| compound | symmetry | system | theory | result | measured |
|---|---|---|---|---|---|
| FeIrPt6 | I4/mmm | +1% biaxial strain in the (001) plane | r²SCAN | net magnetic moment 0.62 μB/atom | - |
| NiPd<sub>3</sub>Fe<sub>4</sub> | I4/mmm | - | vdW-DF-cx | net magnetic moment 1.63 μB/atom | - |
| Ni<sub>3</sub>RuY<sub>4</sub> | I4/mmm | I4/mmm ordering, 42% unlike pairs | SevenNet-l3i5 (machine-learned potential) | formation energy -0.40 eV/atom | - |
| Nb5Mo3 | P4/mmm | - | PET-OMat-S (machine-learned potential) | volume 17.3 Å³/atom | - |
| NaAgO2 | Cmcm | - | evGW0@r²SCAN | calculated band gap 2.62 eV | - |
| indium monotelluride (InTe) | C2/m | - | PBEsol+D3(BJ) | volume 32.3 Å³/atom | InTe (Fm-3m): volume = 29.22 Å³/atom (diffraction) |
| HgAu<sub>2</sub>SiSe<sub>4</sub> | Pmn2<sub>1</sub> | - | PBEsol | onset of strong absorption (10 per μm) 1.685 eV; reflectance at 589 nm 40.65 %; refractive index at 589 nm 3.998; extinction coefficient at 589 nm 1.403; refractive index at 193 nm 1.738; extinction coefficient at 193 nm 1.872 | - |
| NbW<sub>6</sub>Ta | P4/mmm | - | r²SCAN | calculated band gap 0.00 eV | - |
| WSe2 | P-6m2 | at 1.5 GPa | HSE06 | calculated band gap 1.47 eV | WSe2 (2H) at ambient pressure: band gap = 1.2 eV (indirect, bulk, approximate) |
| CdZn<sub>3</sub>Mg<sub>4</sub>S<sub>8</sub> | C2 | - | LDA | formation energy -1.18 eV/atom | - |
| Au<sub>5</sub>PtMnFe | Pmm2 | - | PBEsol | volume 15.8 Å³/atom | - |
| CoMoZr<sub>4</sub> | I422 | lattice fixed to that of Zr<sub>4</sub>FeCo | PBEsol | reflectance at 589 nm 64.19 %; refractive index at 589 nm 3.602; extinction coefficient at 589 nm 4.365; refractive index at 193 nm 1.168; extinction coefficient at 193 nm 2.614 | - |